SrNi$_{5}$ (space group P6/mmm) by PBEsol → lowest zone-center optical phonon frequency (negative if imaginary) 98.55 1/cm
hcp Ru by PET-MAD-S 1.6 (machine-learned potential) → C$_{44}$ 131.4 GPa [lab value: C44 = 189.2 GPa (hexagonal, single crystal, 293 K, ultrasonic)]
MoVSn$_{2}$Se$_{8}$ (space group P2/m), at 4 GPa by rev-vdW-DF2 → electronic density of states near the Fermi level (within about 0.4 eV) 0.554 states/eV per atom
cinnabar-type HgTe, -0.75% uniaxial strain along [1-100] by r2SCAN → calculated band gap 0.56 eV [lab value: unstrained HgTe (F-43m): band gap = 0 eV (a semimetal, at an unstated temperature)]
wurtzite BeS (space group P63mc) by revPBE+D3(BJ) → direction-averaged hole mass m$_{h}$ (harmonic mean) 0.580 m₀
Ti$_{2}$TaC$_{2}$Si (space group P6$_{3}$mc), +2.25% biaxial strain in the (0001) plane by PBEsol → electronic density of states near the Fermi level (within about 0.4 eV) 0.352 states/eV per atom
GaS (space group P6$_{3}$mc), +2.25% shear strain between [1-100] and [11-20] by LDA (remark: doubtful) → average electron effective mass 0.42 m₀
K2TaVO6 (space group Fm-3m) by PBEsol → volume per atom 11.7 Å³/atom